First-principles data

We ran HSE06 on UAs2 (uranium diarsenide) [Cmmm, #65] and found that its average volume per atom is 25 A^3/atom. In experiments on UAs2 (P4/nmm), the volume is 21.15 Å³/atom (diffraction). We ran r2SCAN+rVV10 on C6H16NBr [P2_1, #4] and found that its average volume per atom is 9 A^3/atom. As measured, it has a volume of 9.36 Å³/atom (295 K, diffraction). We ran PBE0 on Be3Sc2F12 [P213] and found that its average volume per atom is 15 A^3/atom. We ran r²SCAN on WCrB2 [Amm2, #38] and found that its average volume per atom is 10 A^3/atom. When K5Na7O6 [C2, #5] is calculated with r²SCAN, the average volume per atom is 17 A^3/atom. We ran r²SCAN on Fe(OH)Cl [I-4, #82] and found that its average volume per atom is 14 A^3/atom. When Cs2Hg3Te4 [Ibam, #72] is calculated with r2SCAN+rVV10, the average volume per atom is 38 A^3/atom. We ran HSE06 on La2PdO2S2 [Immm, #71] and found that its average volume per atom is 19 A^3/atom. We ran r²SCAN on Ag3SCl [R32] and found that its average volume per atom is 22 A^3/atom. When RbAuBr3 [C2/m] is calculated with r²SCAN, the average volume per atom is 34 A^3/atom. In experiments on it, the volume is 33.93 Å³/atom (diffraction). When K2LiScF6 [P4/mmm, #123] is calculated with r2SCAN0, the average volume per atom is 13 A^3/atom. We ran r2SCAN+rVV10 on RbBa3N [P6_3/mmc, #194] and found that its average volume per atom is 54 A^3/atom. We ran r²SCAN on LaY2MnO [P4/mmm, #123] and found that its average volume per atom is 23 A^3/atom. We ran r2SCAN+rVV10 on RbTiPS5 [C2/m, #12] and found that its average volume per atom is 25 A^3/atom. We ran r²SCAN on La2IrAu [Pmc2_1, #26] and found that its average volume per atom is 26 A^3/atom. We ran r²SCAN on Fe3Be2Ge [P-3m1, #164] and found that its average volume per atom is 11 A^3/atom.